Simulation summary

PBEsol+DMFT at 600 K, paramagnetic gives Cr4N3NaO2 [R-3m] (double counting: following, kelvin: 600) a PM-state E_gap (DMFT) of 1.0 eV, a largest long-time local moment (z component, paramagnetic DMFT) of 2.9 μB and a largest equal-time local moment ⟨m_z²⟩^(1/2) from dynamical mean-field theory (DMFT) of 3.03 μB.
Measurements on LuTaO4 (phase not stated) find a density of 9.75 g/cm³. r2SCAN gives M'-LuTaO4 [P2/c] a mass per unit volume of 9.77 g/cm³ and a cohesive energy of the solid of 7.47 eV atom⁻¹.
r2SCAN predicts that LiS2Sc [I4_1/amd] has a bulk modulus B_0 of 65 GPa.
r2SCAN+U gives MnV2O5 [C2/c] a mass per unit volume of 3.97 g/cm³.
HSE06, on r2SCAN+rVV10's cells gives InRbSe2 [I-4m2] a pressure coefficient of the HSE06 band gap of 99.0 meV per GPa.
r2SCAN+rVV10 gives ITeZr [R-3m] an atomic volume of 31.2 Å3/atom.
PBE gives CrCs3F9Mo [R3m] a total magnetic moment per atom of 0.00 μB per atom.
r2SCAN predicts that La2Ir2In [Cmmm] has an atomic volume of 24.9 Å3/atom.
r2SCAN+rVV10 predicts that Cl2F4SeTl2 [I4/mmm] has a computed min. direct gap of 2.96 eV.
Experimentally, La3LiMnO8Sr (alloy, I4/mmm) has an ordered moment of 2.3 μB (for Mn, 2 K, neutron powder diffraction). r2SCAN+U gives La3LiMnO8Sr [Amm2] a maximum atomic magnetic moment μ_max of 2.52 μB, a saturation magnetization of 0.00 T and an energetic preference for ferromagnetism over the lowest-lying alternative ordering of -3 meV per magnetic atom.
PBE predicts that Br2ClHo3O3 [P4/nmm] (remark: 4f moments left out) has a total magnetic moment per atom of 0.00 μB per atom.
Measurements on BiCl2CuS (Cmcm) find a band gap of 1.25 eV (orthorhombic Cmcm, powder, UV-vis-NIR diffuse reflectance). HSE06 predicts that BiCl2CuS [Cmcm] has a computed bandgap energy of 1.69 eV.
As measured, CrNbO4 (alloy, P42/mnm) has a band gap of 2.39 eV (UV-vis diffuse reflectance). HSE06 predicts that CrNbO4 [I4_1md] has a computed bandgap energy of 3.53 eV.
In the lab, ClO3Rb (R3m) shows a volume of 17.51 Å³/atom (diffraction). PBE gives ClO3Rb [R3m] an atomic volume of 20.1 Å3/atom.
PBE predicts that Ba2O6OsSc [Fm-3m] (species: CO2, start: crystal) has a negative of the reaction energy for CO2 uptake of 1.17 eV per molecule and a CO2 mass uptake (step 1) of 12.7 %.
PBE gives GaMnPd [P6_3/mmc] a maximum atomic magnetic moment μ_max of 3.49 μB, a saturation magnetization of 0.94 T, a magnitude of the spin polarisation P at the Fermi energy of 31 % and an energetic preference for ferromagnetism over the lowest-lying alternative ordering of 5 meV per magnetic atom.
RPBE predicts that the (11-20) surface of Rh3CuGa2 [P-3m1] has a hydrogen adsorption energy calculated with the RPBE functional of -0.45 eV.
r2SCAN gives BaTi2Se4 [P-1] a mass per unit volume of 4.91 g/cm³, an energy relative to competing phases of 29 meV/atom, a cohesive energy of the solid of 4.71 eV atom⁻¹ and a D(E_F) of 0.25 per eV per atom.
r2SCAN gives AgMg3 [Pm-3n] an E_form of -0.04 eV atom⁻¹.
r2SCAN gives IrNb2V3 [R-3m] a mass per unit volume of 9.65 g/cm³, an energy relative to competing phases of 13 meV/atom, a cohesive energy of the solid of 6.03 eV atom⁻¹ and a D(E_F) of 1.07 per eV per atom.
r2SCAN gives AsGaNa2Rh2 [P4mm] a total magnetic moment per atom of 0.00 μB per atom.
HSE06 gives Rb2Se3 [Cmc2_1] a computed bandgap energy of 1.57 eV.
Measurements on Bi2O3 (P-421c) find a density of 9.14 g/cm³ (β, tetragonal). Measurements on Bi2O3 (P21/c) find a cohesive energy of 1735.6 kJ/mol (298 K, standard enthalpy of atomisation). r2SCAN gives Bi2O3 [P-421c] a mass per unit volume of 8.91 g/cm³, an energy relative to competing phases of 8 meV/atom and a cohesive energy of the solid of 3.89 eV atom⁻¹.
r2SCAN predicts that GaHfNi [Pnma] has an atomic volume of 15.3 Å3/atom.